Simulation summary

- CaPd3Si2 (Imm2): TM N(E) within ~0.4 eV of E_F 0.364 states/eV per atom
- Fe3Ge (Fm-3m): BEEF-vdW N(E) within ~0.2 eV of E_F 0.778 states/eV per atom, mean Fermi velocity ⟨v_F⟩ 2.908 10⁵ m/s, spin polarization around the Fermi energy -22.95 %, largest atomic spin magnetic moment 2.539 Bohr magnetons; vs measured: Fe3Ge (Pm-3m): ordered moment = 2.2 μB (for Fe, magnetization and Mossbauer spectroscopy)
- Y₄Rh₂Au, (10-11)-cut slab, ca. 12 Å thick, in the ordered crystal's own setting, outermost Y sites occupied by Lu: DFT-PBEsol N(E) within ~0.2 eV of E_F 0.751 states/eV per atom
- MgTiPt₆ (P4/mmm), tungsten substituting for titanium (W_Ti), 1/4 substitution: PET-OMat-S (machine-learned potential) energy of substitution 2.26 eV
- Si₁₁C₃ (Cm), neutral missing silicon atom (v_Si) (site 6 of 11), 42-atom simulation cell, C-rich chemical potentials: DFT-r2SCAN (remark: doubtful: a label or description may not fit the structure that was computed) formation enthalpy 1.55 eV
- Co₂NiAg (I4/mmm): DFT-PBEsol C12 195.3 GPa, C13 147.5 GPa, C33 261.3 GPa, C44 95.38 GPa, largest atomic spin magnetic moment 1.746 Bohr magnetons, Poisson's ratio (Hill) 0.338
- SrTl2SnCl6 (R3), Br substituting for Cl (site 2 of 2), 1 in 18: SCAN+rVV10 (remark: doubtful: it includes the strain energy of another functional's geometry) energy of substitution 0.32 eV
- MgV₂O₂F₈ (C2/m), nanosheet, 2-layer slab: r2SCAN+rVV10 ionisation energy 10.20 eV